When Ca5CdO6 in Cm is calculated with hybrid DFT (HSE06), the calculated band gap is 3.81 eV. When Ag2HgIn2S5 in P3m1 is calculated with PBE+D3(BJ), the lattice constant a is 4.086 Å, the lattice constant c is 35.67 Å, the density is 5.192 g/cm³ and the mean distance to the nearest neighbour is 2.466 Å. When NaBr2F in P4/mmm (under 1 GPa pressure) is calculated with DFT (LDA), the lattice constant a is 3.433 Å, the lattice constant c is 7.158 Å, the density is 3.972 g/cm³, the mean distance to the nearest neighbour is 2.376 Å, the shortest distance from Br to its first shell of neighbours is 2.331 Å and the longest distance from Br to its first shell of neighbours is 2.414 Å. We ran DFT-PBE on C14 Laves phase TiFe2 in P63/mmc and found that its volume is 12.8 Å³ per atom. As measured, it has a volume of 12.89 Å³/atom (diffraction).